Computed values

crystal & space group & case & functional & remark & result & expt. \\
\hline
Ni$_{4}$KO$_{8}$ & I4/m & - & Meep, on r²SCAN+U & - & 365 nm extinction ratio as a wire-grid polarizer 20.9 dB; WGP transmittance at 365 nm 66 % & - \\
GaCuF$_{4}$ & P2$_{1}$/c & - & r²SCAN+D4 & - & ρ$_{calc}$ 4.47 g cm⁻³; decomposition energy (negative if stable) 130 meV atom⁻¹ & - \\
CdCuDy & P$\bar{6}$2m & - & r²SCAN & 4f moments left out & net magnetic moment μ 0.00 μB per atom & - \\
HBr (hydrogen bromide) & Pnma & (121) facet & r²SCAN+D4 & - & E$_{surf}$ 0.09 J/m2 & - \\
ScO (scandium(II) oxide) & Pmmn & (021) facet & r²SCAN & - & work function 3.84 eV & - \\
SrBiTiNbO6 & F-43m & - & r²SCAN & - & smallest principal value of ħω_p 4.21 eV; principal plasma energy ratio ħω_p,mid/ħω_p,max 1; α$_{sol}$ (flat surface) 37 %; luminous transmittance in daylight (10 nm film) 85 %; LSPR quality factor −ε′/ε″ (λ = 633 nm) 2.21; reflectance (633 nm) 71 % & - \\
Ta$_{2}$SrSi$_{4}$O$_{14}$ & Pc & - & r²SCAN & - & decomposition energy (negative if stable) 57 meV atom⁻¹; E$_{coh}$ 6.71 eV per atom & - \\
Mg2FeIrO6 & R3 & - & r²SCAN & the magnetic order is undecided & largest atomic magnetic moment 3.66 μ_B; magnetization 0.34 T; absolute spin polarisation at the Fermi level 100 % & - \\
Cu37In3Ga6Si6 & R3m & - & r²SCAN & - & V/N 12.5 Å^3/atom & - \\
NbTaN$_{2}$ & P$\bar{6}$ & (11$\bar{2}$4) facet & r²SCAN & - & E$_{surf}$ 2.62 J/m2 & - \\
BN (boron nitride) & P6$_{3}$/mmc & - & r²SCAN & - & elastic shear modulus 90 GPa; tensile modulus 219 GPa & Young's modulus = 85.91 GPa (hexagonal, ceramic, 296 K, hot-pressed, anisotropic, parallel direction); BN (zincblende, F-43m): shear modulus = 410 GPa (ceramic, resonance ultrasound spectroscopy with micromechanics correction) \\
Au$_{4}$ZnHg$_{3}$Ag$_{4}$O$_{16}$ & P$\bar{4}$ & - & Meep, on r²SCAN+rVV10 with the gap of HSE06 & - & metalens zone efficiency at 633 nm 30 % & - \\